Computed values

PBE gives TiGe3O8 (space group Immm) an average volume per atom of 10.0 Å³/atom.
PET-OMAD-S+D3(BJ) (machine-learned potential) gives YIn3N4 (space group R-3m) an average volume per atom of 12.7 Å³/atom.
PBEsol gives ordered In0.8Ga0.2As0.4Sb0.6 (space group Cm) an average volume per atom of 30.8 Å³/atom.
r2SCAN predicts that LaPtIn (space group P-62m) has an average volume per atom of 24.0 Å³/atom.
PBE gives Ta2NbC3 (space group Immm) an average volume per atom of 11.2 Å³/atom.
PBEsol predicts that ordered Si0.75Ge0.25 (space group Cc) has an average volume per atom of 18.7 Å³/atom.
PBEsol gives zincblende ScN an average volume per atom of 14.2 Å³/atom. When ScN (Fm-3m) is measured, the volume is 10.94 Å³/atom (diffraction).
SevenNet-l3i5 (machine-learned potential) predicts that Cs2AgAuO2 (space group Fmmm) has an average volume per atom of 28.6 Å³/atom.
PBE gives AlIn5N6 (space group P31m) an average volume per atom of 15.0 Å³/atom.
PBEsol predicts that FeCoNi (space group P3m1) has an average volume per atom of 10.7 Å³/atom.
PET-MAD-S 1.6 (machine-learned potential) gives wurtzite MgSe (space group P63mc) an average volume per atom of 26.4 Å³/atom.
LDA gives FeSe (space group P4/nmm) (remark: doubtful) an average volume per atom of 17.1 Å³/atom. Measurements on it find a volume of 19.66 Å³/atom (295 K, diffraction).
PET-OMat-S+D3(BJ) (machine-learned potential) predicts that Bi2Te3 (space group C2/m) has an average volume per atom of 33.8 Å³/atom. Measurements on Bi2Te3 (R-3m) find a volume of 33.87 Å³/atom (diffraction).
MACE-MPA-0 (machine-learned potential) gives SnCSi10 (space group Pm) an average volume per atom of 19.6 Å³/atom.
SevenNet-0 (machine-learned potential) gives MnWO4 (space group P2/c) an average volume per atom of 12.2 Å³/atom. Experiment gives it a volume of 11.58 Å³/atom (diffraction).
r2SCAN predicts that ordered Zr0.75Ti0.25O2 (space group I-42m) has an average volume per atom of 11.1 Å³/atom.
LAK gives ordered Ta0.5Nb0.5C (space group P4/mmm) an average volume per atom of 11.4 Å³/atom.
SevenNet-0 (machine-learned potential) gives AgCuIn4 (space group I422) an average volume per atom of 22.0 Å³/atom.
MACE-MPA-0 (machine-learned potential) predicts that VPtNi (space group Imm2) has an average volume per atom of 13.2 Å³/atom.
PET-OMAD-S (machine-learned potential) predicts that Li2AlInSe4 (space group I-4) has an average volume per atom of 24.3 Å³/atom.
r2SCAN predicts that SnO2 (space group P3121) has an average volume per atom of 16.7 Å³/atom. Measurements on SnO2 (P42/mnm) find a volume of 11.91 Å³/atom (diffraction).
PBEsol gives B19 TiPt (space group Pmma) an average volume per atom of 15.1 Å³/atom. When TiPt (Pm-3m) is measured, the volume is 16.26 Å³/atom (diffraction).
rev-vdW-DF2 gives rock-salt ZrC (space group Fm-3m) an average volume per atom of 12.9 Å³/atom. Experiment gives it a volume of 12.98 Å³/atom (298 K, diffraction).
PBE+D3(BJ) gives BiSbTe3 (space group C2/m) an average volume per atom of 32.6 Å³/atom.